{"formula": "Ga4TeSe3", "sg": "P3m1", "case": "Si substituting for Ga (site 1 of 4), 6.25% Si", "xc": "r2SCAN+D3(BJ)", "theoretical largest energy gap near the Fermi level [eV]": 0.506, "theoretical E_gap (HOMO-LUMO) [eV]": 0.000}
{"formula": "Tl3NbS2Se2", "sg": "Fmm2", "xc": "PBEsol", "theoretical largest energy gap near the Fermi level [eV]": 1.829, "theoretical E_gap (HOMO-LUMO) [eV]": 1.829}
{"formula": "berndtite (SnS2)", "sg": "#164", "case": "aluminum substituting for tin, 1 in every 9 substituted", "xc": "PBE+D3(BJ)", "theoretical largest energy gap near the Fermi level [eV]": 0.939, "theoretical E_gap (HOMO-LUMO) [eV]": 0.000, "observed": "undoped SnS2 (P-3m1): band gap 2.31 eV"}
{"formula": "phenacite-type Ge3N4", "case": "neutral nitrogen self-interstitial, simulation box of 28 atoms", "xc": "PBEsol", "theoretical largest energy gap near the Fermi level [eV]": 0.323, "theoretical E_gap (HOMO-LUMO) [eV]": 0.323}
{"formula": "SnHf2SiO8", "sg": "#47", "case": "bismuth substituting for hafnium (site 2 of 2), 1 in every 6 substituted", "xc": "PBE", "theoretical largest energy gap near the Fermi level [eV]": 1.365, "theoretical E_gap (HOMO-LUMO) [eV]": 0.000}
{"formula": "InGa4AlN6", "sg": "#156", "case": "neutral interstitial lithium atom, simulation box of 36 atoms", "xc": "PBE+D3", "theoretical largest energy gap near the Fermi level [eV]": 1.199, "theoretical E_gap (HOMO-LUMO) [eV]": 0.000}
{"formula": "YAl5N6", "sg": "#156", "case": "germanium substituting for aluminum (site 2 of 5), 1 in every 15 substituted", "xc": "PBEsol", "theoretical largest energy gap near the Fermi level [eV]": 1.816, "theoretical E_gap (HOMO-LUMO) [eV]": 0.000}
{"formula": "MgZn5O6", "sg": "#8", "case": "neutral oxygen monovacancy (site 3 of 6), simulation box of 36 atoms", "xc": "LDA", "theoretical largest energy gap near the Fermi level [eV]": 1.669, "theoretical E_gap (HOMO-LUMO) [eV]": 1.669}
{"formula": "ZnO", "sg": "#216", "case": "nitrogen substituting for oxygen, 6.25% N substitution", "xc": "HSE06", "remark": "doubtful: the cells may be in different spin or electronic states, so their differences needn't come from the stated change", "theoretical largest energy gap near the Fermi level [eV]": 1.747, "theoretical E_gap (HOMO-LUMO) [eV]": 0.000, "largest atomic spin magnetic moment [μB]": 0.355, "observed": "undoped ZnO (zinc blende, F-43m): band gap 3.27 eV"}
{"formula": "Ge2N2O", "sg": "#36", "case": "hydrogen substituting for oxygen, 25% H substitution", "xc": "HSE06", "theoretical largest energy gap near the Fermi level [eV]": 1.882, "theoretical E_gap (HOMO-LUMO) [eV]": 0.918, "net spin magnetisation per cell [μB]": 1, "largest atomic spin magnetic moment [μB]": 0.206}
{"formula": "moissanite-6H (SiC)", "case": "neutral silicon-on-carbon antisite defect (site 2 of 3), simulation box of 48 atoms", "xc": "HSE06@PBE", "theoretical largest energy gap near the Fermi level [eV]": 1.128, "theoretical E_gap (HOMO-LUMO) [eV]": 1.128, "observed": "undoped SiC (6H, P63mc): band gap 3.0 eV (298 K)"}
{"formula": "Y2O3", "sg": "#167", "case": "titanium substituting for yttrium, 1 in every 12 substituted", "xc": "HSE06", "theoretical largest energy gap near the Fermi level [eV]": 2.956, "theoretical E_gap (HOMO-LUMO) [eV]": 2.762, "net spin magnetisation per cell [μB]": 1, "largest atomic spin magnetic moment [μB]": 0.881, "observed": "undoped Y2O3 (Ia-3): band gap 5.6 eV (approximate)"}
{"formula": "InGaSe2", "sg": "#164", "case": "neutral interstitial hydrogen atom, simulation box of 32 atoms", "xc": "HSE03", "remark": "doubtful", "theoretical largest energy gap near the Fermi level [eV]": 0.652, "net spin magnetisation per cell [μB]": 0.000, "largest atomic spin magnetic moment [μB]": 0.000}
{"formula": "GaAl5N6", "sg": "Cm", "xc": "HSE06", "theoretical largest energy gap near the Fermi level [eV]": 4.947, "theoretical E_gap (HOMO-LUMO) [eV]": 4.947}
{"formula": "TaNbO5", "sg": "#6", "xc": "HSE06", "theoretical largest energy gap near the Fermi level [eV]": 3.197, "theoretical E_gap (HOMO-LUMO) [eV]": 3.197}
{"formula": "Al6PAs3Sb2", "sg": "P1", "case": "Ge substituting for As (site 3 of 3), 1 in 6", "xc": "PBEsol", "theoretical largest energy gap near the Fermi level [eV]": 0.634, "theoretical E_gap (HOMO-LUMO) [eV]": 0.000}
{"formula": "ZnIn2S4", "sg": "Fd-3m", "case": "neutral In-on-Zn antisite, 28-atom cell", "xc": "PBEsol", "theoretical largest energy gap near the Fermi level [eV]": 1.088, "theoretical E_gap (HOMO-LUMO) [eV]": 0.000, "observed": "undoped ZnIn2S4 (spinel, Fd-3m): band gap 2.4 eV (80 K, photoluminescence and resonant Raman)"}
{"formula": "In3GaS6", "sg": "#146", "xc": "PBE0", "theoretical largest energy gap near the Fermi level [eV]": 2.231, "theoretical E_gap (HOMO-LUMO) [eV]": 2.231}
{"formula": "PbSn2C3", "sg": "#156", "case": "aluminum substituting for tin (site 2 of 2), 1 in every 8 substituted", "xc": "PBEsol", "theoretical largest energy gap near the Fermi level [eV]": 0.236, "theoretical E_gap (HOMO-LUMO) [eV]": 0.000}
{"formula": "Ti2Pt2GeSi", "sg": "#160", "case": "-0.8% biaxial strain in the (0001) plane ({111} of the parent cubic lattice)", "xc": "HSE06", "theoretical largest energy gap near the Fermi level [eV]": 1.625, "theoretical E_gap (HOMO-LUMO) [eV]": 1.625}
{"formula": "WMoS4", "sg": "#59", "xc": "LDA", "theoretical largest energy gap near the Fermi level [eV]": 0.830, "theoretical E_gap (HOMO-LUMO) [eV]": 0.830, "observed": "WMoS4 (alloy, P63/mmc): band gap 1.4 eV (photoluminescence at ambient conditions)"}
{"formula": "Mg2TeS", "sg": "#115", "case": "neutral interstitial fluorine atom, simulation box of 32 atoms", "xc": "LDA", "theoretical largest energy gap near the Fermi level [eV]": 1.619, "theoretical E_gap (HOMO-LUMO) [eV]": 0.000}
{"formula": "Li2WO4", "sg": "#227", "case": "neutral oxygen monovacancy, simulation box of 28 atoms", "xc": "WC", "theoretical largest energy gap near the Fermi level [eV]": 2.094, "theoretical E_gap (HOMO-LUMO) [eV]": 2.094, "observed": "undoped Li2WO4 (R-3): optical gap 4.1 eV (direct-transition Tauc fit, Kubelka-Munk Tauc plot)"}
{"formula": "Al8Se5S3", "sg": "#156", "xc": "r2SCAN0", "theoretical largest energy gap near the Fermi level [eV]": 2.785, "theoretical E_gap (HOMO-LUMO) [eV]": 2.785}